{"compound": "InGaAsSb", "space_group": "R3m, rhombohedral", "system": "+1.2% (0001) biaxial strain", "method": "GGA-PBE", "lattice parameter along the a axis [Å]": 4.437, "unit-cell parameter c [Å]": 21.53, "mass per unit volume [g/cm3]": 5.173, "nearest-neighbor distance averaged over all atoms [Å]": 2.668, "distance from antimony to the closest atom in its first coordination shell [Å]": 2.689, "longest center-to-vertex distance in the Sb coordination polyhedron [Å]": 2.796}
{"compound": "CuAlO2", "space_group": "I-42d, tetragonal", "method": "GGA-PBE", "remark": "doubtful", "mean density of states in a window of roughly ±0.2 eV centred on EF [states/eV per atom]": 0.111}
{"compound": "Ru2B3", "space_group": "P63/mmc", "system": "-1% biaxial strain in the (10-10) plane", "lab value": "unstrained Ru2B3 (P63/mmc): volume = 9.36 Å³/atom (diffraction)", "method": "r²SCAN", "average volume per atom [Å³ per atom]": 9}
{"compound": "Ta2NbMoCo8", "space_group": "P3m1, trigonal", "system": "[0001] axis strained uniaxially by +1.6%", "method": "GGA-PBE", "mean strain normal to the load axis [%]": -0.432}